Within PET-MAD-S 1.6 (machine-learned potential), AuZn3 (space group P63/mmc, no. 194) is found to have a volume per atom of 15 Å^3/atom. When AuZn3 (Pm-3n) is measured, the volume is 15.43 Å³/atom (diffraction). SrPdZn2In (space group Imm2, no. 44) was studied in r²SCAN+SOC, where its volume per atom equals 22 Å^3/atom. Ag3TiF7 (space group R3m, no. 160) (+1% uniaxial deformation along [11-20]) was studied in DFT-PBEsol, where its volume per atom equals 13 Å^3/atom. CrFeCoSi (space group F-43m) was studied in r²SCAN-L (remark: doubtful), where its volume per atom equals 11 Å^3/atom. Within SevenNet-0 (machine-learned potential), ScW2Al4 (space group I4/mmm) is found to have a volume per atom of 17 Å^3/atom. Ga5Al2P3Sb4 (space group R3m, no. 160) (at a pressure of 4.5 GPa) was studied in PET-OMAD-S+D3(BJ) (machine-learned potential), where its volume per atom equals 23 Å^3/atom. Within WC, LiAgGa2S4 (space group I-42m, no. 121) is found to have a volume per atom of 20 Å^3/atom. Within PET-OMAD-S (machine-learned potential), TiMoSi (space group Fmmm, no. 69) is found to have a volume per atom of 15 Å^3/atom. YAu2Ge2 (space group I4/mmm, no. 139) was studied in WC, where its volume per atom equals 20 Å^3/atom. Within DFT-PBEsol, Ta2TiC3 (space group P4/nmm, no. 129) is found to have a volume per atom of 11 Å^3/atom. Within hybrid DFT (HSE06), Zr2MoAu (space group Fm-3m, no. 225) (biaxial ε_∥ = +1%, (001) plane) is found to have a volume per atom of 19 Å^3/atom. beta-plumbic oxide (biaxial ε_∥ = +2.4%, (100) plane) was studied in vdW-DF3-opt1, where its volume per atom equals 14 Å^3/atom. As measured, unstrained PbO2 (P42/mnm) has a volume of 13.88 Å³/atom (diffraction). Within r²SCAN+SOC, CuSnAsTe (space group R3m, no. 160) is found to have a volume per atom of 27 Å^3/atom. Within rMS-RPBEl, ordered Mn3Al0.5Ga0.5N (space group Fm-3m, no. 225) is found to have a volume per atom of 12 Å^3/atom. 1T-NbSe2 (space group P-3m1) was studied in vdW-DF-cx, where its volume per atom equals 21 Å^3/atom. In experiments on NbSe2 (P-6m2), the volume is 21.56 Å³/atom (diffraction). ZrSn2S4Se2 (space group Cm, no. 8) (biaxial ε_∥ = -0.75%, (010) plane) was studied in DFT (LDA), where its volume per atom equals 22 Å^3/atom.